First-principles data

Formula & Space group & System & Method & Result & experiment \\
\hline
KPt$_2$Te$_3$ & R$\bar{3}$m & - & r²SCAN+rVV10 & volume per atom 29 Å³ per atom & - \\
C6H9AsO6 & R3c & - & r²SCAN+rVV10 & volume per atom 10 Å³ per atom & volume 11.02 Å³/atom (diffraction) \\
Sr$_3$Ga$_4$O$_9$ & P$\bar{1}$ & - & QSGW & smallest direct gap from quasiparticle self-consistent GW 7.19 eV & - \\
Ti$_4$AgGaC$_2$ & P6$_3$/mmc & - & r²SCAN & density 5.88 g cm⁻³; energy above the convex hull of competing phases 49 meV per atom; cohesive energy (E$_{coh}$) 5.65 eV atom⁻¹; total DOS at the Fermi energy 0.51 per eV per atom & - \\
FeRh$_5$Al$_4$ & P4/mmm & - & r²SCAN & volume per atom 13 Å³ per atom & - \\
chalcopyrite ZnSnP$_2$ & I$\bar{4}$2d & - & HSE & calculated band-gap energy 1.7 eV & band gap 1.6 eV (chalcopyrite, direct, approximate value) \\
antiperovskite La$_3$SnC & - & - & r²SCAN & magnetic moment 0.0 μB/atom & - \\
Th$_2$Mo$_2$C$_3$ & C2/m & - & r²SCAN & bulk modulus B$_0$ 163 GPa & - \\
GaNb(PO4)2(SO4) & Cc & - & r²SCAN & density 3.23 g cm⁻³; energy above the convex hull of competing phases 23 meV per atom; cohesive energy (E$_{coh}$) 5.35 eV atom⁻¹ & - \\
SrCa$_2$P$_2$ & Pnma & - & the study of doping limits (r²SCAN+rVV10, against HSE06's band edges) & p-type pinning energy relative to the VBM 0.29 eV; n-type doping limit below the conduction band minimum -0.61 eV; higher of the two doping limits, each measured into the gap from its band edge 0.29 eV & - \\
AgC4N3 & Ima2 & (010) surface & r²SCAN+rVV10 & ionization energy 6.2 eV & - \\
orthorhombic LaYO$_3$ & - & - & HSE06 with spin-orbit coupling where it matters, over all directions & electron effective mass 2.40 m0 & - \\